Computed values

When a neutral Al vacancy defect (VAl) (site 1 of 5) in InAl7N8 (Cm, no. 8) (32-atom simulation cell) is calculated with DFT-PBEsol, the calculated widest gap near the Fermi level is 1.753 eV and the calculated gap between filled and empty levels is 0.242 eV.
We ran DFT-HSE06 on a Cd-on-In substitution (CdIn) (site 1 of 2) in CsInBr3 (R-3, no. 148) (on 1 of 6 sublattice sites) and found that its calculated widest gap near the Fermi level is 0.446 eV and its calculated gap between filled and empty levels is 0.000 eV.
We ran evGW@r2SCAN on HfGeSi2O8 (Cmm2, no. 35) and found that its calculated widest gap near the Fermi level is 5.812 eV and its calculated gap between filled and empty levels is 5.812 eV.
We ran DFT-HSE06 on Pb substituting for Sb (11-fold site) in Ti2Ru3Sb2 (R3m) (1 in 14) and found that its calculated widest gap near the Fermi level is 1.029 eV and its calculated gap between filled and empty levels is 0.000 eV.
We ran TASK on Ca2SiS4 (Ama2) and found that its calculated widest gap near the Fermi level is 4.500 eV and its calculated gap between filled and empty levels is 4.500 eV.
Experimentally, undoped ZrSiO4 (body-centred tetragonal, I41/amd) has a band gap of 6.5 eV (approximate experimental value). When a S-on-O substitution (SO) in reidite (ZrSiO4) (on 1 of 16 sublattice sites) is calculated with DSH, the calculated widest gap near the Fermi level is 5.320 eV and the calculated gap between filled and empty levels is 5.320 eV.
We ran GW (G0W0 from r2SCAN) on SbS2 (C2/m, no. 12) and found that its calculated widest gap near the Fermi level is 1.620 eV and its calculated gap between filled and empty levels is 1.620 eV.
We ran DFT-HSE06 on In substituting for Zn in Hg2Zn2SeTe3 (P-4m2) (1 in 8) and found that its calculated widest gap near the Fermi level is 0.385 eV and its calculated gap between filled and empty levels is 0.000 eV.
Experimentally, CsMnF4 (P4/n) has an ordered moment of 4 μB (for Mn, 2.2 K, neutron powder diffraction). We ran DFT-HSE06 on CsMnF4 (P4/n, no. 85) and found that its calculated widest gap near the Fermi level is 4.050 eV, its calculated gap between filled and empty levels is 4.050 eV and its largest spin moment on one atom is 3.455 μB.
In experiments on PtS2 (P-3m1), the band gap is 0.95 eV. When 1T-PtS2 is calculated with DD-RSH-CAM, the calculated widest gap near the Fermi level is 0.967 eV and the calculated gap between filled and empty levels is 0.967 eV.
As measured, undoped Ag2CO3 (monoclinic, P21/m) has a band gap of 2.5 eV. When an Ir-on-Ag substitution (IrAg) in Ag2CO3 (P21/m, no. 11) (on 1 of 12 sublattice sites) is calculated with DFT-HSE06, the calculated widest gap near the Fermi level is 1.315 eV and the calculated gap between filled and empty levels is 1.315 eV.
When GeBi4Te7 (P-3m1) is measured, the band gap is 0.21 eV (powder, temperature dependence of resistivity in the intrinsic region). We ran DFT-PBEsol on GeBi4Te7 (P-3m1, no. 164) and found that its calculated widest gap near the Fermi level is 0.493 eV and its calculated gap between filled and empty levels is 0.493 eV.
When a Pt-on-Be substitution (PtBe) in orthorhombic BeSiN2 (Pna21, no. 33) (on 1 of 8 sublattice sites) is calculated with DFT-HSE06, the calculated widest gap near the Fermi level is 2.692 eV, the calculated gap between filled and empty levels is 1.522 eV, the net spin moment of the cell is 2 μB and the largest spin moment on one atom is 0.950 μB.
When a neutral Li vacancy defect (VLi) (next to 6 Cl) in Li4Cl3Br (Pm-3m, no. 221) (32-atom simulation cell) is calculated with PBEsol+D3, the calculated widest gap near the Fermi level is 6.386 eV and the calculated gap between filled and empty levels is 0.000 eV.
We ran HSEsol on a neutral Cr-on-Pd antisite in a sheet of CrPd2O6 (27-atom cell) (remark: doubtful) and found that its calculated widest gap near the Fermi level is 1.550 eV.
When a neutral Zn vacancy defect (VZn) (site 4 of 4) in Zn7SSe6 (Imm2, no. 44) (28-atom simulation cell) is calculated with rev-vdW-DF2, the calculated widest gap near the Fermi level is 1.114 eV and the calculated gap between filled and empty levels is 0.000 eV.
We ran DFT-HSE06 on a neutral Ca-on-Mg antisite defect (CaMg) in Ca4Mg3H14 (P-62m, no. 189) (63-atom simulation cell) and found that its calculated widest gap near the Fermi level is 4.006 eV and its calculated gap between filled and empty levels is 4.006 eV.
When a neutral O vacancy defect (VO) (site 2 of 2) in LuGe2TaO8 (I-4, no. 82) (24-atom simulation cell) is calculated with DFT-HSE06, the calculated widest gap near the Fermi level is 3.426 eV and the calculated gap between filled and empty levels is 3.426 eV.
In the lab, undoped AsS (realgar, P21/c) shows a band gap of 2.5 eV. When a Cl-on-S substitution (ClS) (site 1 of 2) in AsS (P212121, no. 19) (on 1 of 16 sublattice sites) is calculated with r2SCAN+rVV10, the calculated widest gap near the Fermi level is 0.698 eV and the calculated gap between filled and empty levels is 0.000 eV.
As measured, ThNF (R-3m) has a band gap of 3.0 eV (approximate experimental value). When ThNF (R-3m, no. 166) is calculated with DFT-HSE06, the calculated widest gap near the Fermi level is 3.272 eV and the calculated gap between filled and empty levels is 3.272 eV.
We ran DFT-HSE06 on a Cd-on-Hg substitution (CdHg) (site 2 of 3) in Hg3Zn2Se5 (Cm, no. 8) (on 1 of 9 sublattice sites) and found that its calculated widest gap near the Fermi level is 0.553 eV and its calculated gap between filled and empty levels is 0.553 eV.
When Cd substituting for Ga in Rb3GaF6 (P-1) (1 in 4) is calculated with DD-r2SCANH, the calculated widest gap near the Fermi level is 6.619 eV, the calculated gap between filled and empty levels is 3.490 eV, the net spin moment of the cell is 1 μB and the largest spin moment on one atom is 0.258 μB.
We ran DFT-HSE06 on a S-on-O substitution (SO) (site 1 of 2) in YGe2TaO8 (I-4m2, no. 119) (3.12% S doping) and found that its calculated widest gap near the Fermi level is 4.154 eV and its calculated gap between filled and empty levels is 4.154 eV.
When KNa2AsI6 (R3, no. 146) is calculated with DFT-HSE06, the calculated widest gap near the Fermi level is 3.379 eV and the calculated gap between filled and empty levels is 3.379 eV.
When a N-on-O substitution (NO) (site 1 of 6) in KNaNb2O6 (Pm, no. 6) (on 1 of 24 sublattice sites) is calculated with LC-ωPBE, the calculated widest gap near the Fermi level is 7.701 eV, the calculated gap between filled and empty levels is 7.701 eV, the net spin moment of the cell is 1 μB and the largest spin moment on one atom is 0.566 μB.
We ran DFT-HSE06 on an As-on-Si substitution (AsSi) in thortveitite (Sc2Si2O7) (on 1 of 8 sublattice sites) and found that its calculated widest gap near the Fermi level is 3.611 eV, its calculated gap between filled and empty levels is 1.687 eV, its net spin moment of the cell is 1 μB and its largest spin moment on one atom is 0.189 μB.
When undoped YCuO2 (phase not stated) is measured, the optical gap is 3.5 eV. When Ta substituting for Y in 2H-YCuO2 (P63/mmc) (12.5% Ta) is calculated with DFT-r2SCAN, the calculated widest gap near the Fermi level is 1.757 eV and the calculated gap between filled and empty levels is 0.000 eV.
When AuGa5Te8 (C2, no. 5) is calculated with HSEsol, the calculated widest gap near the Fermi level is 0.542 eV and the calculated gap between filled and empty levels is 0.542 eV.
We ran DFT-HSE06 on a neutral He interstitial in Fr2NbSeBr5 (I4mm) (36-atom cell) and found that its calculated widest gap near the Fermi level is 2.322 eV and its calculated gap between filled and empty levels is 2.322 eV.
When a neutral Mg-on-Sr antisite defect (MgSr) in SrMg5Bi4 (P-3m1, no. 164) (40-atom simulation cell) is calculated with DFT-HSE06, the calculated widest gap near the Fermi level is 0.298 eV and the calculated gap between filled and empty levels is 0.298 eV.
We ran DFT-HSE06 on a Br-on-Se substitution (BrSe) (site 3 of 3) in MgCd3Se3Te (P3m1, no. 156) (on 1 of 12 sublattice sites) and found that its calculated widest gap near the Fermi level is 0.938 eV and its calculated gap between filled and empty levels is 0.000 eV.
We ran DFT-PBEsol on a Na-on-Ca substitution (NaCa) in CaB2S4 (Cccm, no. 66) (on 1 of 6 sublattice sites) and found that its calculated widest gap near the Fermi level is 2.136 eV and its calculated gap between filled and empty levels is 0.000 eV.